Calculated properties

[r2SCAN] BaCaV2O6 (P-6m2) (remark: doubtful: it includes the strain energy of another functional's geometry): formation enthalpy = -2.8 eV atom⁻¹
[PBE] Ag1 Co4 Cu3 (I4/mmm, no. 139), ε_[001] = +0.8%, uniaxial (remark: doubtful): uniaxial normal stress (compression negative) = 1.055 GPa
[WC] Al1 Ga2 N3 (P3m1, no. 156), P3m1 ordered phase, 17% dissimilar pairs (remark: doubtful: it includes the strain energy of another functional's geometry): formation enthalpy = -0.8 eV atom⁻¹
[PBE] Ag3 Ni3 Sn2 (P-4m2, no. 115): average DOS within approximately ±0.2 eV of the Fermi level = 0.536 states/eV per atom
[EAM (force field)] Fe3 Ni8 Pt1 (Pmmm, no. 47), +3% equibiaxial strain in (100): atomic volume = 11 Å3/atom
[PBEsol] HfSnO4 (Cmmm), +1.2% uniaxial strain along [100]: calculated band gap = 2.2 eV
[PBE] Nb1 O6 Ru1 Sr2 (P4/mmm, no. 123), +2% equibiaxial strain in (001): magnetic moment = 0.1 μB per atom
[PBE] ZrTiSi4 (F222): atomic volume = 15 Å3/atom
[PBEsol] Al1 In1 N2 (P3m1, no. 156), in the InGaN2 lattice: reciprocal of the direction-averaged inverse hole effective mass = 0.364 m0
[rSCAN] S1 Se1 Zr1, nanosheet (remark: doubtful): electron affinity (EA) = 5.7 eV
[LDA] Cs2 F6 Sn1 (Fm-3m, no. 225): isotropic shear modulus μ (Hill approximation) = 7.65 GPa, aggregate Young's modulus Y (VRH) = 20.77 GPa, C44 = 7.99 GPa, polycrystalline shear wave velocity = 1.242 km s⁻¹, θ_D^el = 157.2 K
[AM05] WMo2Re2S10, sheet, +2.4% biaxial strain in its plane: ionization potential = 4.8 eV
[mBJ] Al2 Lu1 O6 Y1 (P-3m1, no. 164), +0.8% equibiaxial strain in (10-10): conduction-band effective mass = 0.46 m0
[PBEsol] Nb5CN4 (R-3m), at 6 GPa: average DOS within approximately ±0.2 eV of the Fermi level = 0.422 states/eV per atom
[optB88-vdW] Ag1 Li5 O2 S1 (P4/mmm, no. 123): formation enthalpy = -1.6 eV atom⁻¹
[PBE+U] As2 Au1 Eu1 (Cmce, no. 64): cell length a = 6.080 Å, b = 5.985 Å, c = 20.33 Å
[PBEsol] Ag3AsSe3 (R3c): atomic volume = 22 Å3/atom [experimental value: volume = 23.06 Å³/atom (diffraction)]
[PBE] Ba2 O9 Sr1 Ti3 (P4mm, no. 99): calculated band gap = 1.8 eV
[PBE] Ni1 Pb1 Sn1 (I41/acd, no. 142): magnetic moment = 0.0 μB per atom
[HSE06@PBE] HfPtS2Se2 (Pm): calculated band gap = 0.9 eV
[PBEsol] C2 Hf1 Si1 (P63mc, no. 186): atomic volume = 13 Å3/atom
[r2SCAN] FeB-type YCu: atomic volume = 22 Å3/atom
[rVV10] Ge1 Hf1 S8 Ti2 (Pmm2, no. 25): atomic volume = 22 Å3/atom
[LDA] Cs1 I3 (I4/mmm, no. 139): formation enthalpy = -1.1 eV atom⁻¹ [experimental value: Cs1 I3 (Pnma): formation enthalpy = -361.9 kJ/mol, or -0.9377 eV/atom (298.15 K, National Bureau of Standards evaluation of measurements)]